Within DFT (LDA), MoSi2-type Ti₂Pd is found to have a density of states within about 0.4 eV of the Fermi level of 0.797 states/eV per atom.

LaScO3 in R3c was studied in revTPSS, where its volume equals 13 Å³/atom. In experiments on LaScO3 (Pnma), the volume is 13.31 Å³/atom (diffraction).

Within DFT-HSE06, orthorhombic CaPtZn₃ in Cmcm (remark: doubtful: it includes the strain energy of another functional's geometry) is found to have a formation energy of -0.5 eV/atom.

Within DFT (LDA), an I atom occupying a S lattice site (I_S) (site 1 of 4) in triclinic Mo₄S₄Se₃Te in P1 (1 in every 8 substituted) (remark: doubtful: it includes the strain energy of another functional's geometry) is found to have a substitution energy of 1.6 eV.

Within DFT-r2SCAN, the (10-11) surface of Ti2Ta in P6/mmm (11.3 Å film) (remark: doubtful: the cell's symmetry or starting geometry may have kept it from a lower structure) is found to have a distance between the film's outermost nuclei of 9.294 Å.

Within DFT-HSE06, hexagonal IrB (11-20) in P-6m2 (t_film = 13.6 Å) is found to have a computed band gap of 0.0 eV.

A neutral Hf-on-Zr antisite (site 2 of 4) in HfZr4Se7Te3 in P3m1 (45-atom cell) was studied in r2SCAN+D3(BJ), where its mean outward shift of the defect site's first shell of neighbours equals -0.021 Å and its largest shift of a host atom equals 0.030 Å.

A neutral Ge vacancy (V_Ge) (site 2 of 3) in tetragonal Ca₂Pt₃AuGe₄ in P-4m2 (30-atom cell, chemical potentials of the pure elements) was studied in DFT-r2SCAN, where its formation energy equals 1.0 eV.

An In atom occupying a Si lattice site (In_Si) in monoclinic V₆SiC₃ in P2₁/m (1 in every 4 substituted) was studied in OFR2, where its density of states within about 0.4 eV of the Fermi level equals 0.670 states/eV per atom.

V substituting for Al (site 1 of 3) in WAl5 in P6322 (1 in 40) was studied in DFT-r2SCAN, where its density of states within about 0.4 eV of the Fermi level equals 0.243 states/eV per atom.

Within DFT-PBEsol, a Ga atom occupying a Ge lattice site (Ga_Ge) (5-fold site) in orthorhombic CaGe₂O₅ (1 in every 8 substituted) is found to have a net spin moment of the cell of 1 μB and a largest spin moment on one atom of 0.170 μB.

Within DFT-r2SCAN, orthorhombic BaPb₂SrO₄ in Cmmm (remark: doubtful: the cell and its end members may not have kept one structure) is found to have an energy of mixing from Ba3SrO4 and Pb3SrO4 in the Cmmm structure of -31.25 meV/atom.

tetragonal Cu₂PdCo₄Ni in P4/mmm was studied in DFT-HSE06, where its density of states within about 0.4 eV of the Fermi level equals 0.399 states/eV per atom, its spin polarisation near the Fermi level equals -55.20 % and its largest spin moment on one atom equals 2.144 μB.

A C atom occupying an O lattice site (C_O) in pyrite-type IrO₂ (1 in every 16 substituted) was studied in DFT-r2SCAN, where its substitution energy equals 3.1 eV.

A neutral B interstitial (Bᵢ) in tetragonal Sr₂MnFeO₆ in P4/mmm (40-atom cell, chemical potentials of the pure elements) was studied in DFT-r2SCAN, where its formation energy equals -2.1 eV.

MgRh4Zn2Ge in P4/mmm was studied in HSE12s, where its computed band gap equals 0.0 eV.